First-principles data

## TiAl3-type Pd3In in I4/mmm, -3% biaxial strain in the (001) plane, other dimensions held
r2SCAN meta-GGA results
computed energy gap: 0.00 eV

## Bi2SnMg in I-42d, tetragonal, at 1.5 GPa
HSE06 hybrid DFT results
computed energy gap: 0.00 eV

## InPt4Ce in F-43m, cubic, +2% biaxial strain in the (001) plane
DFT (PBEsol) results
computed energy gap: 0.00 eV
observed: unstrained InPt4Ce (cubic, F-43m): band gap = 0 eV (a metal, no gap)

## hexagonal Re2U, +3% uniaxial strain along [0001]
r²SCAN+SOC results
computed energy gap: 0.00 eV

## NiRh in I4_1/amd, tetragonal
optPBE-vdW results
computed energy gap: 0.00 eV

## SnSe in I4/m, tetragonal
DFT (PBEsol) results
computed energy gap: 0.60 eV
observed: SnSe (Pnma): band gap = 0.88 eV (polycrystal, 95% dense, UV-Vis-NIR reflectance)

## Ca2CdPBi in Cmc2_1, orthorhombic, -2.25% uniaxial strain along [100], other dimensions held
GAM results
computed energy gap: 0.00 eV

## Zn2Hg3Se5 in Cm, monoclinic, +3% uniaxial strain along [100]
HSE06 hybrid DFT results
computed energy gap: 0.54 eV

## MnHgMg2Te4 in P3m1, trigonal
HSE06 hybrid DFT results
remark: not the ground state
computed energy gap: 1.47 eV

## Ni2SiO4 in Fd-3m, cubic, at 20 GPa
revM06 results
computed energy gap: 7.54 eV

## InGaPAs in Pmm2
M08-SO results
computed energy gap: 2.70 eV

## monoclinic TaBiBa2O6, -0.75% uniaxial strain along [001]
HSE06 hybrid DFT results
computed energy gap: 3.56 eV
observed: TaBiBa2O6 (R-3): band gap = 3.2 eV (film, 40 nm, optical absorption)

## AgH4WNTe4 in I-4, tetragonal
rev-vdW-DF2 results
computed energy gap: 0.52 eV

## WTl3O3F3 in R3, rhombohedral, at 8 GPa
DD-r²SCANH results
computed energy gap: 4.26 eV

## Zn4O3Se in I-42m
WC results
computed energy gap: 0.44 eV

## TiZrO4 in I-4m2, tetragonal
DD-PBE0 results
computed energy gap: 3.86 eV
observed: TiZrO4 (alloy, Pbcn): band gap = 3.65 eV (diffuse reflectance at room temperature)